Computed values

r2SCAN+rVV10 predicts that SnS₂ in No. 166 (T = 300 K) has a κ_L of 10 W/mK, a lattice contribution to thermal conductivity in the isotopically pure limit of 10 W/mK, a lattice thermal conductivity including grain-boundary scattering (100 nm grains) of 6.4 W/mK, a thermal diffusivity due to phonons of 6.3 mm²/s, a constant-volume volumetric heat capacity ρc_v of 1.63 MJ/(m³ K) and a heat-capacity-weighted anharmonic linewidth (% of frequency) of 1.9. Measurements on SnS2 (P-3m1) find a thermal conductivity of 3.45 W/(m K) (nanostructure, 16 nm, in the basal plane, 295 K, microfabricated thermoelectric measurement platform). r2SCAN+U and HSE06 predicts that Ti₂MnSr₃O₉ in No. 164 has a low-frequency dielectric constant of 75.5. r2SCAN+U predicts that Zn4MnO5 in P3m1 (at 300 K) has a percentage ratio of third-order to harmonic forces under classical thermal sampling of 22 and a percentage contribution of four-phonon processes to the scattering of heat-carrying phonons of 17. r2SCAN gives Y4Zr3O12 in P-1 (remark: without LO-TO splitting) a top zone-centre optical mode of 718 cm-1.